Computed values

crystal  space group  system  functional  remark  result  measured
GeSi3O8  P-4  -  HISS  -  calculated smallest direct gap 8.225 eV  -
CuCdInS$_3$  Cm, monoclinic  -  HSE06  -  calculated smallest direct gap 1.133 eV; hole mass (harmonic mean over directions) 0.443 m_e  -
Sr$_2$CdSb$_2$  Cmc2$_1$, orthorhombic  lattice fixed to that of Sr$_2$MgSb$_2$  PBEsol  -  calculated smallest direct gap 0.673 eV  -
InGa$_4$N$_5$  Imm2, orthorhombic  -  r2SCAN  -  calculated smallest direct gap 1.354 eV  InGa4N5 (alloy, P63mc): band gap = 2.58 eV (film, 51 nm, band-edge photoluminescence peak)
NaBa$_4$CuC$_2$O$_{10}$  I$\bar{4}$2m, tetragonal  external pressure of 12 GPa  MGGAC  -  calculated smallest direct gap 2.458 eV  -
NaSnH  P2$_1$/m, monoclinic  -  HSE12  -  calculated smallest direct gap 0.473 eV  -
In$_4$Al$_3$N$_7$  R3m, rhombohedral  -  SOGGA11  -  calculated smallest direct gap 0.542 eV  -
Si$_2$GeSn  Fmm2, orthorhombic  external pressure of 3 GPa  r2SCAN  doubtful: the gap is so narrow that the bands may be crossed or inverted  calculated smallest direct gap 0.330 eV  -
MgHg$_2$Zn$_2$S$_5$  I$\bar{4}$m2, tetragonal  -  vdW-DF-C09  -  calculated smallest direct gap 0.834 eV  -
CdZn4Te4S  I-4  -  WC  -  calculated smallest direct gap 0.942 eV  -
MgCdZn$_2$S$_4$  R3m, rhombohedral  ε_[11$\bar{2}$0] = -3.6%, uniaxial  HSE06  -  calculated smallest direct gap 2.663 eV  -
NaLiCuPS$_4$  I$\bar{4}$, tetragonal  biaxially strained by -1.6% in the (001) plane  r2SCAN  -  calculated smallest direct gap 2.552 eV  -
Sn2Mg2S3Se  Pmm2  -  AM05  -  calculated smallest direct gap 0.293 eV  -
CS14  R-3m  at 3 GPa  RS-DDH  -  calculated smallest direct gap 3.706 eV  -
MgCl$_2$  I$\bar{4}$2d, tetragonal  -  HISS  -  calculated smallest direct gap 7.578 eV  MgCl2 (R-3m): band gap = 9.2 eV
Rb$_2$PbCl$_6$  P$\bar{3}$m1, trigonal  lattice fixed to that of Cs$_2$PbCl$_6$  HSE06  -  calculated smallest direct gap 2.735 eV  -